DFT results

Cs2SiBrI5 (space group I4mm, No. 107) by vdW-DF (remark: doubtful) → hole effective mass (harmonic mean over directions) 0.904 m₀
cubic barium titanate (space group Pm-3m, No. 221) by PET-OMAD-S (machine-learned potential) → volume per atom 13 Å³ per atom [experiment: volume = 12.86 Å³/atom (diffraction)]
ordered In0.5Ga0.5Se0.5Te0.5 (space group P3m1, No. 156) by HSE06@PBE → calculated Eg (direct) 0.833 eV
MoVS2Te2 (space group P-6m2) by DFT (LDA) → total magnetic moment per atom 0.1 μB per atom